DFT results

crystal; space group; case; functional; remark; result; measured
hexagonal LiMg7; P-6m2; (0001)-plane biaxial strain: +0.5%; AM05; -; "DOS near E_F (about ±0.2 eV) 0.384 states/eV per atom; energy difference ΔE with respect to the unstrained lattice 0.268 meV per atom; average in-plane stress (tensile positive) 0.427 GPa"; -
trigonal BrNbP; P3m1; -; PBE+D3(BJ); -; DOS near E_F (about ±0.2 eV) 0.879 states/eV per atom; -
trigonal As2Cu2Sr; P-3m1; (0001)-plane biaxial strain: -1.2%; PBEsol; -; "DOS near E_F (about ±0.2 eV) 0.597 states/eV per atom; energy difference ΔE with respect to the unstrained lattice 1.324 meV per atom; average in-plane stress (tensile positive) -0.963 GPa"; -
rhombohedral C2Hf5N3; R-3m; (0001)-plane biaxial strain: +2.4%; LAK; -; DOS near E_F (about ±0.2 eV) 0.217 states/eV per atom; -
cubic LiRhSc2; Fm-3m; -; LDA; -; "DOS near E_F (about ±0.2 eV) 0.629 states/eV per atom; mean carrier speed at the Fermi energy 4.041 10⁵ m/s"; -
orthorhombic PdPtSi2; Pmc2_1; (001)-plane biaxial strain: +3%; r2SCAN; -; DOS near E_F (about ±0.2 eV) 0.255 states/eV per atom; -
fct iron platinum; -; (001)-plane biaxial strain: +0.5%; PBEsol; -; "DOS near E_F (about ±0.2 eV) 0.657 states/eV per atom; mean carrier speed at the Fermi energy 5.074 10⁵ m/s; near-E_F spin polarization -36.58 %; maximum local spin moment 2.869 μ_B; energy difference ΔE with respect to the unstrained lattice 0.635 meV per atom; average in-plane stress (tensile positive) 1.670 GPa"; FePt (P4/mmm): ordered moment 2.8 μB (for Fe, by neutron diffraction, on a bulk sample)
L21 InMnNi2; -; (001)-plane biaxial strain: -2.4%; optB86b-vdW; -; "DOS near E_F (about ±0.2 eV) 0.722 states/eV per atom; mean carrier speed at the Fermi energy 4.240 10⁵ m/s; near-E_F spin polarization -36.73 %; maximum local spin moment 3.503 μ_B"; unstrained InMnNi2 (Fm-3m): ordered moment 3.7 μB (for Mn, 15 K, XMCD)
rhombohedral Ag2GeLi4Zn; R3m; +1.5% strain along the [0001] axis, no transverse cell relaxation; PBEsol; -; "DOS near E_F (about ±0.2 eV) 0.263 states/eV per atom; energy difference ΔE with respect to the unstrained lattice 0.962 meV per atom; uniaxial stress (+ tensile, − compressive) 1.618 GPa"; -
rhombohedral Ir3Ru4; R-3m; -; LDA; -; DOS near E_F (about ±0.2 eV) 0.920 states/eV per atom; -
rhombohedral Ag2CoO2; R-3m; -; PBE; doubtful; "DOS near E_F (about ±0.2 eV) 0.369 states/eV per atom; near-E_F spin polarization -48.41 %"; -
hexagonal WN (tungsten mononitride); P6_3mc; -; PW91; -; "DOS near E_F (about ±0.2 eV) 0.686 states/eV per atom; mean carrier speed at the Fermi energy 3.928 10⁵ m/s"; -
tetragonal PPtSiZr; P4/nmm; -; optB88-vdW; -; DOS near E_F (about ±0.2 eV) 0.429 states/eV per atom; -
Mn6NaZnN2; P4/mmm; -; PBE; -; "DOS near E_F (about ±0.2 eV) 0.750 states/eV per atom; near-E_F spin polarization -28.51 %; maximum local spin moment 3.039 μ_B"; -
CoNiSi2; P21; -2.4% uniaxial strain along [100]; PBEsol; -; "DOS near E_F (about ±0.2 eV) 0.393 states/eV per atom; energy difference ΔE with respect to the unstrained lattice 5.141 meV per atom; uniaxial stress (+ tensile, − compressive) -6.508 GPa"; -
hexagonal CNa2SV; P-6m2; -; PBEsol; -; "DOS near E_F (about ±0.2 eV) 0.603 states/eV per atom; near-E_F spin polarization 27.96 %; maximum local spin moment 0.834 μ_B"; -
MoSe4Ta; -; two-dimensional crystal; RPBE; -; DOS near E_F (about ±0.2 eV) 0.574 states/eV per atom; -
trigonal AlAsGa3Sb3; P3m1; -; WC; -; DOS near E_F (about ±0.2 eV) 0.042 states/eV per atom; -
Hf2VSe6; -; sheet, -1.2% biaxial strain in its plane; PBEsol; -; "DOS near E_F (about ±0.2 eV) 0.489 states/eV per atom; near-E_F spin polarization 72.93 %; maximum local spin moment 1.069 μ_B; energy difference ΔE with respect to the unstrained lattice 2.764 meV per atom; average in-plane stress σ_2D (+ tensile, − compressive) -1.000 N/m"; -
trigonal Al5CuNiPt2; P3m1; at 4.5 GPa; MS2; -; DOS near E_F (about ±0.2 eV) 0.476 states/eV per atom; -
ZnBi2TiO6; P4/mmm; -; LDA; -; "DOS near E_F (about ±0.2 eV) 0.062 states/eV per atom; total energy with respect to the P4mm structure 120.0 meV per atom"; -
tetragonal AsMnPt; P4_2/mmc; -; rev-vdW-DF2; -; "DOS near E_F (about ±0.2 eV) 0.457 states/eV per atom; near-E_F spin polarization -11.19 %; maximum local spin moment 3.914 μ_B"; -
Fe7Co; Im-3m; -; r2SCAN; -; "DOS near E_F (about ±0.2 eV) 0.672 states/eV per atom; near-E_F spin polarization -63.19 %; maximum local spin moment 2.735 μ_B"; -
trigonal Co2CuTi; P3m1; -; r2SCAN; -; "DOS near E_F (about ±0.2 eV) 0.617 states/eV per atom; mean carrier speed at the Fermi energy 3.437 10⁵ m/s; near-E_F spin polarization -28.10 %; maximum local spin moment 1.898 μ_B"; -